Sc3InO6 (space group P-3m1, #164) was studied in HSE06, where its lattice constant a equals 3.417 Å, its unit-cell parameter c equals 12.34 Å, its volumetric mass density equals 4.603 g/cm³ and its average nearest-neighbor distance ⟨dNN⟩ equals 2.070 Å. Ga2Al3As5 (space group I-4m2, #119) was studied in r2SCAN, where its lattice constant a equals 4.014 Å, its unit-cell parameter c equals 28.34 Å, its volumetric mass density equals 4.327 g/cm³ and its average nearest-neighbor distance ⟨dNN⟩ equals 2.456 Å. Within r2SCAN, TaW4Mo (space group Cmm2, #35) is found to have a lattice constant a of 3.181 Å, a unit-cell edge length b of 4.515 Å, a unit-cell parameter c of 13.49 Å, a volumetric mass density of 17.35 g/cm³ and an average nearest-neighbor distance ⟨dNN⟩ of 2.732 Å. YNi4Al (space group Cmmm) was studied in r2SCAN, where its lattice constant a equals 4.975 Å, its unit-cell edge length b equals 8.381 Å, its unit-cell parameter c equals 3.978 Å, its volumetric mass density equals 7.022 g/cm³ and its average nearest-neighbor distance ⟨dNN⟩ equals 2.494 Å. NaCuSe (space group Cmcm) (at 6 GPa) was studied in r2SCAN, where its lattice constant a equals 5.563 Å, its unit-cell edge length b equals 7.153 Å, its unit-cell parameter c equals 5.561 Å, its volumetric mass density equals 4.968 g/cm³, its average nearest-neighbor distance ⟨dNN⟩ equals 2.445 Å and its shortest Se–neighbor distance in the first coordination shell equals 2.260 Å. Within r2SCAN, Zr2AgZn6 (space group P6/mmm, #191) is found to have a lattice constant a of 7.555 Å, a unit-cell parameter c of 3.008 Å, a volumetric mass density of 7.622 g/cm³ and an average nearest-neighbor distance ⟨dNN⟩ of 2.638 Å. Within r2SCAN, CsAlS2 (space group C2/c, #15) is found to have a lattice constant a of 7.541 Å, a unit-cell edge length b of 12.40 Å, a unit-cell parameter c of 5.790 Å, a volumetric mass density of 2.970 g/cm³, an average nearest-neighbor distance ⟨dNN⟩ of 2.614 Å and a β (conventional cell) of 112.2 °. Within r2SCAN, NiAs-type PtSn (-0.8% (11-20) biaxial strain) is found to have a lattice constant a of 4.121 Å, a unit-cell parameter c of 5.434 Å, a volumetric mass density of 12.93 g/cm³, an average nearest-neighbor distance ⟨dNN⟩ of 2.732 Å, a shortest Sn–neighbor distance in the first coordination shell of 2.747 Å and a largest Sn–ligand distance in the first coordination shell of 2.750 Å. Experiment gives unstrained PtSn (NiAs type (B8), P63/mmc) a = 4.111, c = 5.439 Å (X-ray diffraction). Experiment gives unstrained PtSn (niggliite, nickeline group, P63/mmc) a density of 13.18 g/cm³. Within r2SCAN+D3(BJ), MgTl2Se4 (space group R-3m, #166) is found to have a lattice constant a of 4.127 Å, a unit-cell parameter c of 40.04 Å, a volumetric mass density of 6.317 g/cm³ and an average nearest-neighbor distance ⟨dNN⟩ of 2.632 Å. AgCNS (space group Pnnm) (+0.75% biaxial strain in the (001) plane) was studied in HSE06, where its lattice constant a equals 7.255 Å, its unit-cell edge length b equals 11.57 Å, its unit-cell parameter c equals 4.251 Å, its volumetric mass density equals 3.088 g/cm³, its average nearest-neighbor distance ⟨dNN⟩ equals 1.546 Å and its shortest C–neighbor distance in the first coordination shell equals 1.158 Å. As measured, AgCNS (Pnnm) has a = 7.043, b = 11.219, c = 4.083 Å (diffraction, on the paper's own axes). As measured, unstrained AgCNS (C2/c) has a density of 3.746 g/cm³. hexagonal CoS was studied in r2SCAN, where its lattice constant a equals 3.300 Å, its unit-cell parameter c equals 5.226 Å, its volumetric mass density equals 6.133 g/cm³, its average nearest-neighbor distance ⟨dNN⟩ equals 2.310 Å and its mean bond length at the Co site for 6-fold coordination equals 2.310 Å. When it is measured, a = 3.374, c = 5.187 Å (NiAs type, 298 K) and the density is 5.95 g/cm³. Within r2SCAN, Zr6Al2GaC3 (space group C2/m, #12) is found to have a lattice constant a of 5.752 Å, a unit-cell edge length b of 9.962 Å, a unit-cell parameter c of 7.441 Å, a volumetric mass density of 5.699 g/cm³, an average nearest-neighbor distance ⟨dNN⟩ of 2.476 Å and a β (conventional cell) of 104.9 °.